First-principles data

With HSE12s+SOC, we obtain for the (100) AgCa2Pd2 surface [Immm, orthorhombic] (thickness t = 4.5 Å) a computed E_gap of 0.00 eV.
With HSE06, we obtain for a (100)-oriented film of Au4Cu5Zn (ca. 13 Å thick, in the ordered crystal's own setting, outermost Au sites occupied by Hg) a computed E_gap of 0.00 eV.
With HISS, we obtain for the (001) Ba2MgO3 surface [C2/c, monoclinic] (thickness t = 6.2 Å) a computed E_gap of 4.20 eV.
With HSE06, we obtain for a (010) film of FeCo5 (about 10 Å thick, with Pt for the outermost Co) a computed E_gap of 0.00 eV.
With HSE06, we obtain for the (110) Au4ScV surface [P4/mmm, tetragonal] (thickness t = 9.7 Å) a computed E_gap of 0.00 eV.
Calculations on a free-standing 2D crystal of GeI2 [P6_3mc, hexagonal] (4 ML) with rVV10 yield a computed E_gap of 1.92 eV. When bulk GeI2 (P-3m1) is measured, the band gap is 2.59 eV (optical measurement).
With HSEsol, we obtain for BaBiHMg [P4/nmm, tetragonal] a computed E_gap of 1.09 eV.
With HSE06, we obtain for the (001) Pd5Pt2 surface [C2/m, monoclinic] (thickness t = 6.1 Å) a computed E_gap of 0.00 eV.
Calculations on the (100) surface of PbCd4Te5 [Imm2] (9.2 Å film) with r²SCAN yield a computed E_gap of 1.65 eV.
With HISS, we obtain for a (110)-oriented film of AlRh2Ta (with a thickness of about 10 Å) a computed E_gap of 0.00 eV.
Calculations on Ni2Si2Ti [P4/nmm, tetragonal] with vdW-DF3-opt1 yield a computed E_gap of 0.00 eV.
Calculations on the (010) AsCsH surface [C2/m, monoclinic] (thickness t = 11.3 Å) with HSEsol yield a computed E_gap of 0.95 eV.